Measurements on OsSi (P213) find a formation enthalpy of -65.2 kJ/mol, or -0.338 eV/atom (298 K). DFT (PBEsol) gives FeSi-type osmium monosilicide (space group P2₁3) a ΔHf of -0.41 eV atom⁻¹. DFT (PBE) predicts that AuCuSn₂ (space group P3̄m1) has a density of electronic states g(E) within roughly 0.2 eV on either side of the Fermi level of 0.340 states/eV per atom and a mean Fermi velocity ⟨vF⟩ of 11.04 10⁵ m/s. DFT (PBE) gives HfZrW2N4O4 (space group Cm) an average volume per atom of 14.0 Å³/atom. DFT (PBEsol) gives violarite (FeNi₂S₄) (space group Fd3̄m) (-0.75% (111) biaxial strain) a calculated band gap Eg of 0.00 eV. DFT (PBEsol) predicts that α′-Ag3In (space group Pm-3m) (+1.5% biaxial strain in the (110) plane) has a lowest zone-center optical phonon frequency (negative if imaginary) of 90.31 1/cm. CHGNet 0.3.0 (machine-learned potential) predicts that cubic lithium bismuthide (+1.2% (001) biaxial strain) has an average volume per atom of 19.6 Å³/atom. PBE+D3(BJ) gives Al₂PSb (space group P4̄m2) a lowest zone-center optical phonon frequency (negative if imaginary) of 91.94 1/cm. DFT (PBEsol) predicts that TiWAl (space group P-6m2) has a c44 of -3.21 GPa. MS2 predicts that CoGa₃ (space group P4₂/mnm) has a density of electronic states g(E) within roughly 0.4 eV on either side of the Fermi level of 0.311 states/eV per atom. DFT (PBEsol) gives NiCu (space group Pmmn) (biaxially strained by +1.5% in the (001) plane, cell otherwise fixed) a magnetization M of 0.15 μB/atom. DFT (PBEsol) gives MnCu₃ (space group Cmmm) (remark: not the ground state) a longest Cu bond length in the first coordination shell of 2.585 Å. MACE-MPA-0 (machine-learned potential) gives In₃Ga₂AsSb₄ (space group R3m) (-1.6% (0001) biaxial strain) an energy relative to the unstrained structure of 4.928 meV per atom and an avg. in-plane stress (+ = tension) of -1.532 GPa. DFT (LDA) predicts that SrAl2TiO6 (space group P4/mmm) has a hole effective mass (harmonic mean over directions) of 0.620 mₑ. DFT (PBE) predicts that CuO (cupric oxide) (space group P4₂/mmc) (+2.4% (001) biaxial strain) has a density of electronic states g(E) within roughly 0.2 eV on either side of the Fermi level of 0.537 states/eV per atom and a mean Fermi velocity ⟨vF⟩ of 3.086 10⁵ m/s. DFT (PBE) predicts that gallium-II (space group I4̄3d) (+3% [110] uniaxial strain) (remark: doubtful) has an energy relative to the unstrained structure of 1.799 meV per atom. DFT (r2SCAN) gives InSnTe2 (space group P4/mmm) a length of lattice vector a of 4.466 Å, a cell parameter along the c axis of 6.283 Å, a theoretical density of 6.478 g/cm3 and a mean nearest-neighbour distance of 3.141 Å. DFT (PBEsol) gives Pb₂ZrTiO₆ (PZT 50/50) (space group Amm2) a calculated smallest valence-to-conduction band gap at the same k-point of 2.683 eV. In the lab, TiO2 (rutile, P42/mnm) shows a highest zone-centre phonon of 826 cm⁻¹ (B2g, highest Raman-active mode). DFT (PBEsol) predicts that TiO₂ (titanium dioxide) (space group Pnma) (remark: without LO-TO splitting) has a highest Γ-point phonon frequency of 1006 1/cm. DFT (PBEsol) gives Sn2GeSiO8 (space group Pm) (-1.5% biaxial strain in the (001) plane) a length of lattice vector a of 4.436 Å, a lattice parameter b of 2.970 Å, a cell parameter along the c axis of 9.328 Å, a theoretical density of 6.299 g/cm3, a mean nearest-neighbour distance of 1.897 Å and a shortest center-to-vertex distance in the O coordination polyhedron of 1.764 Å. GLLB-SC predicts that Zn₂SnGeO₆ (space group R3) (-2.4% (0001) biaxial strain) has a calculated smallest valence-to-conduction band gap at the same k-point of 4.412 eV. TPSS predicts that an ultrathin sheet of BiSbSeTe₂ has an ionization potential (IP) of 5.26 eV. When unstrained KSrCO3F (P-6m2) is measured, the optical gap is 6.36 eV (single crystal, UV transmission cut-off wavelength). PBE0@PBE predicts that KSrCO3F (space group P-6m2) (+3% biaxial strain in the (11-20) plane) has a calculated smallest valence-to-conduction band gap at the same k-point of 6.442 eV. DFT (PBE) gives CdInAlO4 (space group Imma) (-1.2% biaxial strain in the (001) plane) an electron band mass of 0.21 mₑ. CHGNet 0.3.0 (machine-learned potential) gives Ca₂VGeO₆ (space group P4/mmm) a Hill shear modulus of 68.66 GPa, an E_Hill of 182.0 GPa, a c11 of 258.7 GPa, a c12 of 158.9 GPa, a c13 of 127.8 GPa and a c33 of 229.7 GPa. PET-OMat-S (machine-learned potential) gives Al₈As₇Sb (space group Pmm2) a lowest zone-center optical phonon frequency (negative if imaginary) of 54.70 1/cm. PET-MAD-S 1.6 (machine-learned potential) predicts that cubic CsSnI3 (space group Pm-3m) (-0.8% biaxial strain in the (111) plane) has an energy relative to the unstrained structure of 0.401 meV per atom and an avg. in-plane stress (+ = tension) of -0.168 GPa. Experiment gives LiAg2Ge (Fm-3m) a volume of 15.82 Å³/atom (diffraction). DFT (r2SCAN) gives LiAg2Ge (space group Fm-3m) an average volume per atom of 16.1 Å³/atom. WC gives V₂W₂CN₃ (space group Pmm2) (+2% (001) biaxial strain) a density of electronic states g(E) within roughly 0.2 eV on either side of the Fermi level of 0.307 states/eV per atom. Measurements on Cd5SeTe4 (alloy, F-43m) find a band gap of 1.43 eV (photoluminescence). DFT (PBE) gives Cd₅SeTe₄ (space group R3m) a calculated band gap Eg of 0.32 eV. DFT (PBE) predicts that a sheet of Hf3TiS8 has an ionization potential (IP) of 6.14 eV. Experimentally, AlSb (F-43m) has a band gap of 1.62 eV (300 K). GW (G₀W₀@PBE) predicts that zinc blende aluminum antimonide has a calculated band gap Eg of 1.77 eV. rigid-ion Morse (force field) gives MgZn₅O₆ (space group P3̄m1) (-1% [112̄0] uniaxial strain) an energy relative to the unstrained structure of 0.831 meV per atom and a tension-positive uniaxial stress of -2.938 GPa.